First-principles data

Zr3Si3N8 (R3), neutral F interstitial, 28-atom cell, from the pure elements | RPBE (remark: doubtful: it includes the strain energy of another functional's geometry) | formation energy E_f -1.16 eV
ZrHfSe2Te2 (P3m1), neutral interstitial hydrogen (H_i), 24-atom host supercell | PBE+D3(BJ) | largest atomic shift in the host crystal 0.220 angstrom
CdZn (P-6m2), (11-20) surface, 7.3 Å film | PW91 (remark: doubtful: it includes the strain energy of another functional's geometry) | E_surf 0.43 J/m²
WVTaN3 (P-6) | PET-OMat-S (machine-learned potential) | bulk modulus K 293 GPa
Mo4S3Te5 (Cm) | rVV10 | theoretical widest band gap in the vicinity of the Fermi level 0.455 eV | theoretical highest occupied to lowest unoccupied eigenvalue gap 0.455 eV
Ta2HfSi9C12 (P31m) | PET-OMat-S (machine-learned potential) | bulk modulus K 190 GPa
GeSi8C3 (P3m1), neutral germanium antisite on the silicon site (GeSi) (site 5 of 8), 36-atom host supercell | PBEsol | mean density of states in a window of roughly ±0.4 eV centred on EF 0.218 states/eV per atom
(11-20)-oriented AlTlSSe surface (R3m), d_slab = 5.5 Å | PBE | electron affinity (EA) 3.30 eV
(11-20)-oriented trilithium arsenide surface (P6/mmm), d_slab = 9.0 Å | PBE+D3(BJ) | theoretical energy band gap 1.15 eV
(0001)-oriented alpha-titanium surface (P63/mmc), d_slab = 6.8 Å | LDA | theoretical energy band gap 0.00 eV; vs measured: bulk Ti (P63/mmc): band gap 0 eV (a metal, no gap)
(110)-oriented Ni2GeSi surface (Pmm2), d_slab = 6.8 Å | PBEsol | avg. NN distance rNN 2.332 angstrom | slab thickness d between the centres of the outermost atoms 4.737 angstrom | minimum distance between any two atoms 2.280 angstrom
(001)-oriented Sn4Pd surface (Ccce), d_slab = 9.8 Å | PBE (remark: doubtful) | mean density of states in a window of roughly ±0.2 eV centred on EF 0.597 states/eV per atom